Simulation summary

With HSEsol, we obtain for Bi<sub>2</sub>Cl<sub>8</sub>Hg<sub>3</sub>S<sub>2</sub> (space group C2/m) a volume of 26.4 Å³ per atom. As measured, Bi2Cl8Hg3S2 (C2/m) has a volume of 26.40 Å³/atom (293 K, diffraction).

With PBE, we obtain for Na2SO3 (space group P-3) an energy of formation of -1.66 eV per atom. When it is measured, the formation enthalpy is -260.6 kcal/mol (hexagonal).

With HSE06+D3, we obtain for Cs<sub>2</sub>MgSe<sub>8</sub>Sn<sub>3</sub> (space group P2<sub>1</sub>2<sub>1</sub>2<sub>1</sub>) a lattice constant a of 7.813 Å, a lattice constant b of 12.392 Å and a lattice constant c of 18.262 Å. Experiment gives it a = 7.905, b = 12.766, c = 18.474 Å (293 K, diffraction, on the paper's own axes).

Calculations on ClNa<sub>3</sub>O<sub>4</sub>W (space group P4/nmm) with rVV10 yield a volume of 16.6 Å³ per atom. Experimentally, it has a volume of 16.83 Å³/atom (293 K, diffraction).

Calculations on cubic titanium tetrabromide with r2SCAN-L yield a lattice constant a of 11.366 Å. Measurements on TiBr4 (Pa-3) find a = 11.258 Å (diffraction).

With optB88-vdW, we obtain for EuIr<sub>2</sub>Si<sub>2</sub> (space group I4/mmm) a longitudinal speed of sound of 4.82 km/s, a transverse speed of sound of 2.87 km/s and a Debye temperature of 364 K. In the lab, it shows a Debye temperature of 270 K (single crystal, calorimetric, low-temperature specific heat).

Calculations on wolframite-type magnesium tungstate (space group P2/c) (with r2SCAN cell and atomic positions) with an optimally tuned hybrid with spin-orbit coupling yield a theoretical band gap of 5.55 eV. Experiment gives it a band gap of 4.06 eV (wolframite, direct, optical absorption).

Calculations on cesium thiocyanate (space group Pnma) with revPBE (remark: it relaxed far from the starting structure; from a calculation that gave no moduli) yield an elastic constant C11 of 9.7 GPa, an elastic constant C12 of 1.1 GPa, an elastic constant C13 of 4.7 GPa, an elastic constant C33 of 7.2 GPa, an elastic constant C44 of 1.2 GPa and an elastic constant C66 of -2.2 GPa.